Calculated properties

| compound | space group | measured | theory | result |
|---|---|---|---|---|
| Tl3InCl6 | P-1 | - | PBEsol, harmonic | softest optical mode frequency at q = 0 in GGA-PBEsol (negative if unstable) 19 1/cm; ω_max(Γ) (PBEsol, no NAC) 258 1/cm; PBEsol-calculated frequency of the lowest-lying cell-doubling phonon (negative for an unstable mode) -13 1/cm; most negative phonon frequency (PBEsol, 0 if no imaginary modes) -13 1/cm; maximum phonon frequency (PBEsol) 270 1/cm |
| beta-oxovanadium(V) phosphate | - | - | r2SCAN+U | net magnetization 0.0 μB/atom |
| Na4Cu4Se3S | P63/mmc | - | r²SCAN | enthalpy of formation -0.7 eV/atom |
| BaGaSiH | P3m1 | - | r²SCAN | enthalpy of formation -0.5 eV/atom |
| BaCaZr2O6 | R3 | - | HSE06 | theoretical energy band gap 5.4 eV |
| manganous oxide | P63/mmc | - | r2SCAN+U | electron effective mass 0.35 m_0 |
| Re4Rh3Ge | P-6m2 | - | r²SCAN | net magnetization 0.0 μB/atom |
| MgBe3SiC3 | R3m | - | r²SCAN | mean atomic volume 9 Å3/atom |
| DyCuSb2 | P4/nmm | - | r²SCAN | mean atomic volume 23 Å3/atom |
| NaOsO3 | Cmcm | NaOsO3 (Pnma): band gap = 0.1 eV (extrapolated to 0 K, by optical conductivity) | r²SCAN | theoretical energy band gap 0.3 eV |
| high-temperature clinoenstatite (magnesium metasilicate) | - | MgSiO3 (enstatite, Pbca): density = 3.2 g/cm³ (approximate value) | PBE | D_calc 3.17 g cm⁻³; energy above the lowest-energy combination of other phases 17 meV per atom; E_coh 5.87 eV/atom |
| Tl4Ca3O9 | C2/m | - | r²SCAN | mean atomic volume 14 Å3/atom |